DFT results

When TaAl3 (I4/mmm) at ambient pressure is measured, the resistivity is 141.9 μΩ cm. When D022 TaAl3 (I4/mmm) (at 3 GPa) is calculated with r²SCAN (remark: doubtful), the electron-phonon resistivity at 300 K is 21 uOhm cm.

In experiments on RhO2 (P42/mnm), the resistivity is 80 μΩ cm (film, 295 K). When rutile-type rhodium(IV) oxide (under 3 GPa) is calculated with PBEsol, the electron-phonon resistivity at 300 K is 10 uOhm cm.

We ran PBEsol on NaTl-type InNa (remark: doubtful) and found that its electron-phonon resistivity at 300 K is 26 uOhm cm.

Experiment gives Pt (Fm-3m) a resistivity of 10.5 μΩ cm (bulk value). We ran PBEsol on fcc platinum and found that its electron-phonon resistivity at 300 K is 8 uOhm cm.

When SrAl2Ge2 (P-3m1) is calculated with PBEsol (remark: doubtful), the electron-phonon resistivity at 300 K is 69 uOhm cm.

When Al2CaSi2 (#164) is calculated with PBEsol, the electron-phonon resistivity at 300 K is 38 uOhm cm.

When NbMoSiC (P-6m2) (on the lattice of NbMoAlC) is calculated with PBEsol, the electron-phonon resistivity at 300 K is 60 uOhm cm.

We ran PBEsol on VZrC2 (#166) and found that its electron-phonon resistivity at 300 K is 36 uOhm cm.

In the lab, Os (P63/mmc) at ambient pressure shows a resistivity of 8.1 μΩ cm (polycrystal, 273 K, handbook value). When osmium (Os) (#194) (under 1.5 GPa) is calculated with r²SCAN, the electron-phonon resistivity at 300 K is 7 uOhm cm.

We ran PBEsol on MoTiN (#109) and found that its electron-phonon resistivity at 300 K is 97 uOhm cm.

When indium(II) telluride (InTe) (#225) (-2% (111) biaxial strain) is calculated with PBEsol, the electron-phonon resistivity at 300 K is 17 uOhm cm.

When unstrained IrO2 (rutile, P42/mnm) is measured, the resistivity is 49 μΩ cm (300 K). When rutile-type iridium(IV) oxide (-1.5% (100) biaxial strain) is calculated with PBEsol, the electron-phonon resistivity at 300 K is 8 uOhm cm.

Experiment gives unstrained CaSi2 (3-layer polytype, R-3m) a resistivity of 33.2 μΩ cm (polycrystal, 273 K). We ran PBEsol on 3R-CaSi2 (R-3m) (-1.2% uniaxial strain along [11-20]) and found that its electron-phonon resistivity at 300 K is 34 uOhm cm.

In the lab, Y (hcp, P63/mmc) at ambient pressure shows a resistivity of 57 μΩ cm (293 K). When hcp Y (P63/mmc) (at 1.5 GPa) is calculated with r²SCAN, the electron-phonon resistivity at 300 K is 61 uOhm cm.

When beta′-AlNi2Ti is calculated with PBEsol, the electron-phonon resistivity at 300 K is 45 uOhm cm.

In the lab, K (Im-3m) shows a resistivity of 6.1 μΩ cm (273 K, electrical conductivity). We ran PBEsol on body-centered cubic elemental potassium and found that its electron-phonon resistivity at 300 K is 6 uOhm cm.